Calculated properties

## niobium phosphide (I41md, #109)
PET-OMAD-S (machine-learned potential) results
volume: 15.6 Å^3/atom

## WC-type molybdenum phosphide, ε_biax = +1.2% in the (0001) plane
rSCAN results
volume: 14.7 Å^3/atom
experiment: unstrained MoP (P-6m2): volume 14.35 Å³/atom (diffraction)

## PbHgSSe (P4/mmm, #123)
r2SCAN meta-GGA results
volume: 25.3 Å^3/atom

## gallium antimonide (Pmmn, #59)
DFT (PBE) results
volume: 24.2 Å^3/atom

## ordered W0.75Mo0.25SSe (P3m1, #156), ε_biax = -3% in the (0001) plane
PET-OMat-S+D3(BJ) (machine-learned potential) results
volume: 17.9 Å^3/atom

## ordered In0.5Ga0.5As0.25P0.75 (Imm2, #44), at p = 0.5 GPa
r2SCAN meta-GGA results
volume: 20.7 Å^3/atom

## Ti6ZnAlC2 (P4/mmm)
r2SCAN meta-GGA results
volume: 14.4 Å^3/atom

## K2Hg3Pb2S8 (C2, #5)
DFT (PBEsol) results
volume: 28.4 Å^3/atom

## 1T-Li2MnO2, +1% uniaxial deformation along [0001]
DFT (PBEsol) results
volume: 9.1 Å^3/atom
experiment: unstrained Li2MnO2 (P-3m1): volume 9.38 Å³/atom (diffraction)

## ordered Mg0.5Cd0.5C6 (P6/mmm, #191), at p = 5 GPa
PET-MAD-S 1.6 (machine-learned potential) results
volume: 10.7 Å^3/atom

## PdNi3Ge2Si2 (Pm, #6)
r2SCAN meta-GGA results
volume: 13.3 Å^3/atom

## Ti2Si3C5 (R3m, #160), ε_biax = -2.4% in the (0001) plane
r2SCAN meta-GGA results
volume: 11.0 Å^3/atom